## La2RhN3 (Immm)
isotropic Eliashberg theory in PBEsol results
superconducting T_c within the isotropic approximation to Eliashberg theory: 0.0 K

## Sr3Al2Ge2 (Immm)
isotropic Eliashberg theory in PBEsol results
superconducting T_c within the isotropic approximation to Eliashberg theory: 0.0 K

## CuPSe3 (P-31m)
isotropic Eliashberg theory in PBEsol results
superconducting T_c within the isotropic approximation to Eliashberg theory: 5.8 K

## ordered Ba0.5Sr0.5Ga (Amm2)
isotropic Eliashberg theory in PBEsol results
superconducting T_c within the isotropic approximation to Eliashberg theory: 5.7 K

## La10Dy2Al3Sn (P4/mmm)
isotropic Eliashberg theory in r2SCAN results
superconducting T_c within the isotropic approximation to Eliashberg theory: 10.1 K

## MgZn2-type ScTc2
isotropic Eliashberg theory in PBEsol results
superconducting T_c within the isotropic approximation to Eliashberg theory: 18.9 K
expt.: superconducting temperature = 10.9 K

## L12 NbZn3 (Pm-3m)
isotropic Eliashberg theory in PBEsol results
superconducting T_c within the isotropic approximation to Eliashberg theory: 0.0 K

## La6PbBi (Fm-3m)
isotropic Eliashberg theory in r2SCAN results
superconducting T_c within the isotropic approximation to Eliashberg theory: 7.5 K